Compound, Space group, Method, Bulk modulus K [GPa], observed
orthorhombic ScNaP2S6, No. 43, r2SCAN, 17, -
K2PtH6, Fm-3m, r2SCAN, 18, -
rhombohedral Al3GaPd4, No. 166, r2SCAN, 170, -
rhombohedral ZnCdSeS, No. 160, r2SCAN, 60, -
monoclinic GaRbS2, No. 15, r2SCAN+rVV10, 35, -
tetragonal Al4Ru3Mn, No. 139, r2SCAN, 186, -
monoclinic Mo2Ag2O7, No. 14, r2SCAN, 66, -
orthorhombic AuGd2, No. 62, r2SCAN, 61, -
CuMn2Se2S2, F-43m, r2SCAN, 78, -
YTiFe4, F-43m, r2SCAN, 119, -
monoclinic ZnH4C4O4, No. 5, r2SCAN, 22, -
cubic BiAgCu4, No. 216, r2SCAN, 113, -
tetragonal HfTe4, No. 124, r2SCAN+rVV10, 32, -
Sc2Se3, C2/m, r2SCAN, 52, -
Sc6Mg23, Fm-3m, r2SCAN, 44, -
MoRu3Si2, P4/mmm, r2SCAN, 291, -
monoclinic Ga3LaCaOS6, No. 4, r2SCAN, 61, -
Be2SiO4, R-3, r2SCAN, 191, bulk modulus = 201 GPa (high-pressure X-ray diffraction)
tetragonal SnMnAg2S4, No. 82, r2SCAN, 58, -
tetragonal BiCo2Ho5, No. 140, r2SCAN, 57, -
orthorhombic VFeMg6O8, No. 65, r2SCAN+U, 171, -
monoclinic Al2Cu2Ni3, No. 12, r2SCAN, 172, -
rhombohedral Al6AuDy2Si4, No. 166, r2SCAN, 91, -
Mg4ScNb3N8, R-3m, r2SCAN, 212, -